## As2GaLiO7 [C2, no. 5]
r2SCAN results
lattice parameter a: 6.657 Å
unit cell dimension b: 8.191 Å
c-axis lattice parameter: 4.703 Å
experiment: a = 6.638, b = 8.181, c = 4.696 Å (single crystal, 293 K, single-crystal X-ray diffraction, on the paper's own axes)

## Cu2La5Pd [Fmmm, no. 69], neutral La_Cu center, 32-atom cell, μi = μi(pure element)
PBEsol results
formation enthalpy: 0.55 eV

## Co2Ni3Al5 [P4/mmm], neutral Al vacancy (site 3 of 3), 40-atom cell
PBEsol results
density of states within about 0.4 eV of the Fermi energy: 0.512 states/eV per atom

## AuCuF5 [C2/c, no. 15], Cr_Cu center, 1 out of 4
optB88-vdW results
remark: doubtful: it includes the strain energy of another functional's geometry
ΔE_sub: -5.00 eV

## Cl2CrH4O2 [C2/m, no. 12]
HSE06 results
remark: not the ground state
theoretical widest band gap in the vicinity of the Fermi level: 3.549 eV
theoretical energy gap between occupied and unoccupied states: 3.549 eV
maximum local spin moment: 3.291 Bohr magnetons

## Be12Mo [I4/mmm, no. 139], neutral V_Be center (14-fold site), 52-atom host supercell
r²SCAN+SOC results
density of states within about 0.4 eV of the Fermi energy: 0.170 states/eV per atom

## In2Al4P3Sb3 [P3m1]
PBEsol results
E_f: -0.20 eV atom⁻¹

## Co3Ta [P63/mmc, no. 194], (0001) facet, d_slab = 4.1 Å
EAM (force field) results
E_surf: 2.03 J/m²

## Pd8Ti [I4/mmm, no. 139], neutral N_i center, 27-atom host supercell
r²SCAN+rVV10 results
density of states within about 0.4 eV of the Fermi energy: 0.844 states/eV per atom

## AtBi2LuO4 [P4/mmm, no. 123], Pb_Bi center, 1 out of 8
HSE06 results
remark: doubtful: it includes the strain energy of another functional's geometry
ΔE_sub: 0.80 eV

## CaIn5O8 [F-43m, no. 216], Sn_In center (4-fold site), 1 out of 20
LDA results
remark: doubtful: it includes the strain energy of another functional's geometry
ΔE_sub: 0.54 eV

## Ca2Cr3O8 [C2/m, no. 12], (110) facet, d_slab = 5.1 Å
PBEsol+SOC results
E_vac − EF: 4.56 eV

## H4Pb2CuO4Cl2 [P4mm], Se substituting for Cl (1-fold site), 1 in 4
MN15 results
remark: doubtful
theoretical widest band gap in the vicinity of the Fermi level: 2.686 eV

## C4NbTa2Ti [P4/mmm, no. 123], (110) facet, d_slab = 8.8 Å
HSE06 results
remark: doubtful: it includes the strain energy of another functional's geometry
E_surf: 1.63 J/m²

## ClO2SbSr [P21/m, no. 11], (010) facet, d_slab = 4.2 Å
r2SCAN results
E_surf: 0.41 J/m²

## ScSe2 [C2/m, no. 12], (001) facet, d_slab = 15.7 Å
LDA results
remark: doubtful: it includes the strain energy of another functional's geometry
E_surf: 0.51 J/m²

## ordered Cd0.8Zn0.2Te [I-4, no. 82], (100) facet, d_slab = 20.2 Å
N12-SX results
ionization energy: 5.44 eV

## InZr3 [P63/mmc, no. 194]
r²SCAN+D3(BJ)-ATM results
E_f: -0.29 eV atom⁻¹

## LaO4Sr [Cm, no. 8], (010) facet, d_slab = 10.1 Å
r²SCAN+D3(BJ)-ATM results
theoretical band-gap energy: 0.00 eV

## NiZn3Zr4 [P4/mmm, no. 123], (110) facet, d_slab = 9.2 Å
r2SCAN results
theoretical band-gap energy: 0.00 eV

## Bi2O2Se3Sr2 [C2/m, no. 12], (010) facet, d_slab = 6.1 Å
rev-vdW-DF2 results
theoretical band-gap energy: 0.00 eV

## KNa2 [P63/mmc, no. 194], (10-10) facet, d_slab = 12.7 Å
r2SCAN results
E_vac − EF: 2.42 eV

## Al5As4InP2 [P3m1, no. 156], neutral Al_In center, 48-atom host supercell
GW (G₀W₀@PBE) results
theoretical widest band gap in the vicinity of the Fermi level: 1.321 eV
theoretical energy gap between occupied and unoccupied states: 1.321 eV

## CdHg2S6Zn3 [P3m1, no. 156], Bi_Zn center (site 1 of 3), 1 out of 12
SevenNet-0 (machine-learned potential) results
ΔE_sub: 1.38 eV